| compound | space group | theory | result | measured |
|---|---|---|---|---|
| Hf3AuN | R-3c | PBE | total magnetic moment per atom 0.0 μB/atom | - |
| LiBO2 | P21/c | PBEsol, at 300 K with vibrations | atomic volume at 300 K with phonon contributions (PBEsol) 9.62 Å³/atom | volume 9.26 Å³/atom (diffraction) |